Simulation summary

crystal, space group, case, theory, remark, ionization energy [eV], measured
Mg1 Nb1 O6 Ta1(100), #102, 4.8 Å film, DFT (PBEsol), -, 8.07, -
hafnon (HfSiO4), -, "(110) facet, 4.6 Å film", DFT (PBEsol), -, 7.86, -
Ba1 C1 Cl1 N1 S1(010), #11, 6.9 Å film, PBE0@PBE, -, 6.48, -
wurtzite AlN, P63mc, "(10-10) surface, 16.3 Å film", DFT (PBE), -, 5.63, "AlN (P63mc): ionisation energy 9.5 eV (air-exposed epitaxial film, unchanged after sputter and anneal, synchrotron ARUPS)"
3C-SiC(110), #216, "7.8 Å film, hydrogen-capped", PBE0@PBE, -, 6.08, -
Br3 Cd3 Cl5 Hg1, #8, "sheet, 1 layer", PBEsol+D3(BJ), -, 7.39, -
Ge1 Mg1 O3(100), #12, 18.5 Å film, RPBE, -, 7.64, -
Si2Ge2H, -, "sheet, with Br for the outermost H", HSE06@PBE, -, 5.50, -
C2 Si1 Ta1(11-20), #160, 6.4 Å film, DFT (PBE), -, 4.01, -
Br1 Ga1 S1, -, sheet, hybrid DFT (HSE06), -, 6.91, -
O2 Ti1(001), #62, 4.5 Å film, WC, -, 6.02, "O2 Ti1 (P42/mnm): ionisation energy 7.36 eV (single crystal, (001) face, photoelectron spectroscopy)"
Mo2 S1 Se2 Te1, -, sheet, DFT (r2SCAN), -, 5.45, -
MoSeTe, P-3m1, "sheet, 2 layers", HSE06@PBE, -, 5.54, -
Al1 Ga1 O6 Te1(100), #113, 6.9 Å film, HSE06@PBE, -, 9.10, -
β-TaNO, P21/c, "(001) surface, 10.2 Å film", rSCAN, -, 7.25, -
antifluorite Rb2Se(111), -, 4.6 Å film, DFT (PBE), -, 2.96, -
Cd1 Hg2 Te3(010), #44, 20.7 Å film, AM05, -, 4.88, -
As2 Ga2 In1 P1(100), #44, 8.1 Å film, WC, -, 5.13, -
As2 Ga1 In2 P1(11-20), #156, 6.3 Å film, DFT (r2SCAN), -, 5.32, -
hexagonal Li3P(11-20), #194, 10.6 Å film, DFT (PBE), -, 4.16, -
ordered GaTe0.5Se0.5, #160, "sheet, 2 layers", DFT (LDA), doubtful, 5.07, -
Cl1 Hg2 P3(001), #15, 3.7 Å film, DFT (PBE), -, 5.28, -
S2 W1, #194, "sheet, 1 layer", MS2, -, 5.81, "S2 W1 (R3m): ionisation energy 5.74 eV (film, 1 layer)"
BaTa2O6, Pbam, "(100) surface, 9.1 Å film", HSE06@PBE, -, 7.04, -
ordered Sn0.5Ge0.5S2, #10, "sheet, 3 layers", PBE0@PBE, -, 7.38, -
InAlPSb, R3m, "(11-20) surface, 4.3 Å film", revTPSS, -, 5.36, -
N4 Si3, -, "(0001) film, about 7 Å thick", DFT (LDA), -, 5.86, -
As1 B1, #42, "sheet, 2 layers", hybrid DFT (HSE06), doubtful: the cell's symmetry or starting geometry may have kept it from a lower structure, 5.05, -
LaSi2TaO8, I-4m2, "(100) surface, 6.9 Å film", DFT (PBEsol), -, 7.27, -
6H-CdI2, #164, "sheet, 1 layer", revPBE+D3(BJ), -, 6.28, -
Ga6 S1 Se5, -, sheet, DFT (r2SCAN), doubtful, 6.12, -
Ag1 Cs2 F6 Ga1(110), #225, 6.4 Å film, PBE+D3, -, 6.36, -